Pt₄Pd₃ (space group Immm, orthorhombic), neutral palladium vacancy defect (next to 6 Pd and 6 Pt), Pd-rich environment, 35 atoms per supercell | GGA-PBEsol | defect formation energy 1.36 eV
Pd₅HgP (space group P4/mmm, tetragonal), gold incorporated on the mercury sublattice, 1/4 substitution | GGA-PBEsol | substitutional energy 0.55 eV
CoCrO₄ (cobaltous chromate) (space group Cmcm, orthorhombic) | GGA-PBEsol | optical reflectance for 589 nm light 33.06 % | 589 nm refractive index 2.420 | imaginary refractive index (589 nm) 1.662 | 193 nm refractive index 1.698 | imaginary refractive index (193 nm) 1.683
LiFeO₃ (space group R-3, rhombohedral), neutral interstitial hydrogen, 40-atom host supercell | TASK | total spin magnetic moment of the cell 1 μ_B | highest spin moment of any atom 3.219 μ_B
scheelite lutetium vanadate(101) surface, film thickness 13.5 Å | HSE06 hybrid DFT | calculated E_gap 4.52 eV [experiment: bulk LuVO4 (I41/amd): band gap 3.76 eV (optical absorption)]
TiOBr (space group Pmmn), Cl substituting for Br, 1 in 8 | TM (remark: doubtful: the average over energy may be far from the value at the Fermi level itself, and can even change the other way) | average DOS within approximately ±0.4 eV of the Fermi level 0.500 states/eV per atom
InSbSe₃, neutral antimony antisite on the indium site in a sheet, 35-atom host supercell | GGA-PBEsol (remark: doubtful) | EA 4.58 eV
YScSb₂, thin film exposing the (001) face, parent-cubic {110} orientation, thickness of about 8 Å, with replacement of the outermost antimony by bismuth | HSEsol (remark: doubtful: this k-mesh is coarse for a metal) | vacuum work function 4.02 eV
Zn₂VO₄ (space group Imma, orthorhombic), lithium incorporated on the zinc sublattice (4-fold site), 1/8 substitution | HSE06 hybrid DFT (remark: doubtful) | calculated largest Eg near the Fermi energy 1.169 eV
In6Ga2As5Sb3 (space group Cm), neutral Sb vacancy (site 1 of 3), 32-atom cell | r2SCAN+D4 (remark: doubtful: the moment doesn't fit the electron count, so bands are partly filled on this k-mesh) | total spin magnetic moment of the cell 0.569 μ_B | highest spin moment of any atom 0.101 μ_B
Fr3RbCu3Ag (space group Fmmm) | PET-MAD-S 1.6 (machine-learned potential) | formation energy 0.50 eV per atom
NbVRh₂In (space group I4mm, tetragonal) | r2SCAN meta-GGA | crystallographic density Dx 9.731 g/cm^3 | mean distance to the closest neighbouring atom 2.662 Å | avg. distance from V to its 8 NNs 2.646 Å | avg. distance from Nb to its 8 NNs 2.723 Å